Compound  Symmetry  Case  Theory  Remark  Result  experiment
epsilon-InSe  P-6m2  neutral In interstitial, under +2% of biaxial strain in the (0001) plane, 32-atom cell, Se-rich  PBE+D3(BJ)  -  formation energy 2.45 eV  -
RuCuAl3  I4mm  -  PBE  -  a 3.165 Å; unit cell dimension c 13.92 Å  -
Ge2BiSbTe5  Cm  -  HSE06  doubtful: it includes the strain energy of another functional's geometry  mixing enthalpy with respect to Cm Ge2Sb2Te5 and Cm Ge2Bi2Te5 1.182 meV per atom  -
gamma-TaNO  -  (001)-oriented surface, 19.2 Å film  PBE  -  theoretical Eg (direct) 1.835 eV  bulk TaNO (C2/m): smallest direct gap = 2.59 eV (powder, optical)
GeSi7  R3  neutral vacant Si site (VSi) (site 1 of 3), 32-atom cell  r2SCAN  -  electronic density of states near the Fermi level (within about 0.4 eV) 0.165 states/eV per atom  -
Ni2GeSi  Pmn21  (010) surface, 5.3 Å film  PBE  -  work function 4.68 eV  -
InGaAl2Se6  R3  -  r2SCAN  -  theoretical energy band gap 0.77 eV  -
Li3Al2  R-3m  Cd substituting for Al, under +1% of biaxial strain in the (0001) plane ({111} on the underlying cubic axes), 1 in 14  PBEsol  -  electronic density of states near the Fermi level (within about 0.4 eV) 0.210 states/eV per atom  -
Ti2ZrSSe5  P3m1  Bi-on-Se substitution (BiSe) (site 3 of 5), 20% Bi  PBE+D3(BJ)  -  electronic density of states near the Fermi level (within about 0.4 eV) 0.384 states/eV per atom  -
InGaSSe  P3m1  atomically thin sheet, 2 layers  LDA  -  theoretical energy band gap 1.02 eV  -
Mg6LuSc  P-6m2  neutral vacant Mg site (VMg) (site 2 of 2), 24-atom cell  PBEsol  -  electronic density of states near the Fermi level (within about 0.4 eV) 0.820 states/eV per atom  -
ScBi2SbTe6  -  Pb-on-Bi substitution (PbBi) (site 2 of 2) in a sheet, 1 in 4  PBEsol  doubtful  substitution energy 0.23 eV  -
Ru2Rh  Cmcm  (001) surface, 4.3 Å film  PBEsol  -  surface formation energy 2.76 J/m2  -
cubic perovskite caesium magnesium fluoride  -  In-on-Mg substitution (InMg), 12.5% In  r2SCAN  -  theoretical max. energy gap near EF 3.860 eV; theoretical ε(lowest unoccupied) − ε(highest occupied) 0.706 eV  -
Fe2SeTe  P-6m2  (11-20) surface, 8.0 Å film  PBE  -  surface formation energy 0.48 J/m2  -
Nb4WCN4  P3m1  P substituting for C, 1 in 4  PET-MAD-S 1.6 (machine-learned potential)  -  substitution energy 1.04 eV  -